Calculations on zinc-blende BeS [F-43m] with M06-SX yield a V/N of 14 Å3/atom.
Calculations on MnAu5 [P-62m] (under an applied pressure of 6 GPa) with HSE06 hybrid DFT yield a V/N of 17 Å3/atom.
With HSE06 hybrid DFT, we obtain for ZrTiZnGa [I-4m2] a V/N of 17 Å3/atom.
Calculations on AlGa3TiO8 [Cm] (under an applied pressure of 5 GPa) with r2SCAN+D3(BJ) yield a V/N of 10 Å3/atom.
Calculations on CsLi2Sb [R-3m] with AM05 yield a V/N of 32 Å3/atom.
Calculations on HfRhAu2 [P4/mmm] with HSE06 hybrid DFT yield a V/N of 17 Å3/atom.
As measured, CuInTe2 (I-42d) has a volume of 29.33 Å³/atom (diffraction). With PBEsol+D3, we obtain for chalcopyrite CuInTe2 a V/N of 29 Å3/atom.
With r2SCAN+rVV10, we obtain for ScMnPb [P63/mmc] a V/N of 20 Å3/atom.
With PET-OMAD-S (machine-learned potential), we obtain for V5Mo2 [I4/mmm] (at 5 GPa) a V/N of 13 Å3/atom.
Calculations on MgCu2B2 [I4/mmm] with DFT (PBEsol) yield a V/N of 10 Å3/atom.
Calculations on ordered Hg0.5Cd0.5S0.5Te0.5 [R3m] with Stillinger-Weber (force field) yield a V/N of 29 Å3/atom.
Calculations on Cu6TaVSe8 [P-4m2] with PET-OMat-S (machine-learned potential) yield a V/N of 23 Å3/atom.
Calculations on HfSnPtSe6 [R3] (+2.4% (0001) biaxial strain) with PET-OMat-S+D3(BJ) (machine-learned potential) yield a V/N of 24 Å3/atom.
With r2SCAN meta-GGA, we obtain for Cu2SiS2Se [Imm2] a V/N of 19 Å3/atom.
With PET-MAD-S 1.6 (machine-learned potential), we obtain for ZrMo3Ge2 [I4mm] (remark: doubtful: it relaxed to a cell whose proportions differ from the given one's by over 8%) a V/N of 16 Å3/atom.
Calculations on ScLaPt2Al2 [P-3m1] with MACE-MPA-0 (machine-learned potential) yield a V/N of 21 Å3/atom.
Calculations on ordered Cs0.5Rb0.5NaZr0.5Ti0.5O3 [Amm2] with r2SCAN meta-GGA yield a V/N of 16 Å3/atom.
With revM06, we obtain for matlockite-type SrFBr [P4/nmm] a V/N of 22 Å3/atom.
With r2SCAN meta-GGA, we obtain for Ti5Mo [P-1] a V/N of 17 Å3/atom.
Calculations on gamma-MoC with DFT (PBEsol) yield a V/N of 10 Å3/atom.
Calculations on ordered In0.75Ga0.25As0.25P0.25Sb0.5 [Cm] with r2SCAN meta-GGA yield a V/N of 29 Å3/atom.
Calculations on SrCuPb [P6_3/mmc] with PET-MAD-S 1.6 (machine-learned potential) yield a V/N of 28 Å3/atom.
As measured, unstrained WO3 (P21/c) has a volume of 13.24 Å³/atom (diffraction). Calculations on WO3 [Pm-3m] (+1.2% (111) biaxial strain) with SevenNet-l3i5 (machine-learned potential) yield a V/N of 15 Å3/atom.
With PET-MAD-S 1.6 (machine-learned potential), we obtain for MgHg4Se3Te2 [R3m] a V/N of 31 Å3/atom.
When unstrained AlN (P63mc) is measured, the volume is 10.43 Å³/atom (diffraction). Calculations on w-AlN (-0.8% (11-20) biaxial strain) with r2SCAN meta-GGA yield a V/N of 10 Å3/atom.
Calculations on Ga2AlAs3 [Cmc2_1] with GFN1-xTB (tight binding) yield a V/N of 23 Å3/atom.
With DFT (PBEsol), we obtain for ordered BaAgAs0.5Sb0.5 [P-6m2] a V/N of 29 Å3/atom.
With SCAN, we obtain for Y2AgSn [Amm2] a V/N of 26 Å3/atom.
With DFT (PBEsol), we obtain for HfTaAg [P4/nmm] a V/N of 18 Å3/atom.
With DFT (PBEsol), we obtain for CdCuGe2P4 [I-4] a V/N of 20 Å3/atom.
In experiments on GaAs (F-43m), the volume is 22.59 Å³/atom (diffraction). With r2SCAN meta-GGA, we obtain for zinc-blende GaAs [F-43m] a V/N of 23 Å3/atom.
Calculations on Y3Sc2InN6 [C2/m] (+2.4% uniaxial strain along [010]) with MACE-MPA-0+D3(BJ) (machine-learned potential) yield a V/N of 13 Å3/atom.